DFT (PBE) predicts that KAlSe2 (space group I4/mcm, no. 140) has an atomic volume of 27.2 A^3/atom.

r²SCAN+rVV10 gives Fe2CoPt (space group Fm-3m, no. 225) an atomic volume of 12.8 A^3/atom.

r²SCAN+U gives diuranium pentoxide (space group Cm, no. 8) an atomic volume of 13.2 A^3/atom. Measurements on U2O5 (Pnma) find a volume of 16.04 Å³/atom (diffraction).

DFT (r2SCAN) predicts that lithium vanadyl phosphate (space group Cmme, no. 67) has an atomic volume of 10.9 A^3/atom.

DFT (r2SCAN) predicts that CsFe2O4 (space group P6322, no. 182) has an atomic volume of 18.1 A^3/atom.

DFT (PBE) gives Hf2TiVMo2 (space group P2221) an atomic volume of 17.7 A^3/atom.

r²SCAN+U+rVV10 gives CsMoBr3 (space group I4/mcm) an atomic volume of 33.9 A^3/atom.

DFT (r2SCAN) predicts that BeB2Se4 (space group I-42m, no. 121) has an atomic volume of 16.9 A^3/atom.

DFT (PBE) gives NaFeZr2F11 (space group C2/m, no. 12) an atomic volume of 14.9 A^3/atom. Measurements on it find a volume of 14.17 Å³/atom (293 K, diffraction).

r²SCAN+rVV10 gives Rb7O2F3 (space group C2/m, no. 12) (no spin) an atomic volume of 24.8 A^3/atom.

r²SCAN+rVV10 gives thallium(I) sulfide (space group R-3m, no. 166) an atomic volume of 30.0 A^3/atom. In experiments on Tl2S (R3), the volume is 28.91 Å³/atom (diffraction).

r²SCAN+rVV10 gives CsNbCl3 (space group P63/mmc, no. 194) an atomic volume of 27.2 A^3/atom.